First-principles data

When MgCl2·2H2O (C2/m) is measured, the volume is 12.65 Å³/atom (298 K, diffraction). When MgCl$_{2}$·2H$_{2}$O (space group C2/m) is calculated with r2SCAN+rVV10, the volume is 12.2 Å³ per atom.
When SmNi4Si (space group Cmmm, No. 65) is calculated with DFT-r2SCAN, the volume is 13.6 Å³ per atom.
We ran HSE06+D3 on Cs3Be2AsS2 (space group C2/m) and found that its volume is 26.6 Å³ per atom.
When the tungsten technetium zinc silicide W$_{9}$Tc$_{11}$Zn$_{3}$Si$_{37}$ (space group P4) is calculated with DFT-r2SCAN, the volume is 13.1 Å³ per atom.
When RbNa$_{2}$In(PO$_{4}$)$_{2}$ (space group P$\bar{3}$) is calculated with r2SCAN+rVV10, the volume is 13.0 Å³ per atom.
Experiment gives NaNbO3 (R-3) a volume of 12.83 Å³/atom (diffraction). When ilmenite-type NaNbO3 (space group R-3) is calculated with DFT-PBEsol, the volume is 12.8 Å³ per atom.
When the cesium iridium aluminum germanide CsIr$_{4}$Al$_{3}$Ge (space group P4/nmm) is calculated with r2SCAN+rVV10, the volume is 17.8 Å³ per atom.
When NaLaBiSb$_{3}$O$_{11}$ (space group P23) is calculated with DFT-r2SCAN, the volume is 12.8 Å³ per atom.